Computed values

- Li1 N1 O1 Si1 in P3m1: DFT (r2SCAN) density 2.88 g/cm³, energy above competing phases 138 meV/atom, cohesive energy 5.37 eV/atom
- B2 Hf1 Ni1 O6 in R3̄: DFT (PBE) largest atomic moment 1.61 μB, magnetisation 0.00 T, lead of parallel spins over the best other order -4 meV per magnetic atom
- Na3(OH)2Br in P21/m: DFT (PBE) shear modulus 3.3 GPa
- Mn2FeCl6 in P21212: r2SCAN+U largest atomic moment 4.49 μB, magnetisation 0.00 T, lead of parallel spins over the best other order -25 meV per magnetic atom
- Mo2 N2 O5 Ra3 in I4/mmm: DFT (r2SCAN) volume 16.1 Å³ per atom
- monoclinic lanthanum cobalt manganite: r2SCAN+U net moment 0.60 μB per atom [measured: saturation moment per atom 0.568 μB (powder, 5 K, vibrating-sample magnetometry at 5 T)]
- strontium metaphosphate (SrP₂O₆) in Fdd2: hybrid DFT (HSE06) calculated least direct gap 7.43 eV, density 3.00 g/cm³, energy above competing phases 15 meV/atom [measured: SrP2O6 (amorphous): density 3.2 g/cm³ (metaphosphate glass)]
- B2 Sn1 V5 in I4/mcm: DFT (PBE) shear modulus 110 GPa, Young's modulus 272 GPa
- Li2CO3 in Cmc21: DFT (r2SCAN) volume 9.4 Å³ per atom [measured: Li2CO3 (C2/c): volume 9.74 Å³/atom (diffraction)]
- Cs1 F12 Mn4 in R3: DFT (PBE) net moment 1.00 μB per atom
- NpRhIrGaSi in P4/nmm: DFT (r2SCAN) density 12.02 g/cm³, energy above competing phases -23 meV/atom, cohesive energy 5.81 eV/atom, states at Fermi level 0.62 per eV per atom
- C2 Co1 K2 O6 in C2/m: r2SCAN+rVV10 largest atomic moment 2.58 μB, magnetisation 0.00 T, lead of parallel spins over the best other order -13 meV per magnetic atom
- Na3 Ni10 O20 in P2/m: r2SCAN+rVV10 (remark: the magnetic order is undecided) net moment 0.00 μB per atom
- Ge1 O6 Pd1 Te1 in P312: hybrid DFT (HSE06) calculated band gap 3.38 eV
- Ag3 K3 P2 in R3̄m: hybrid DFT (HSE06) calculated least direct gap 1.80 eV
- B3CN3 in R3m: DFT (r2SCAN) net moment 0.00 μB per atom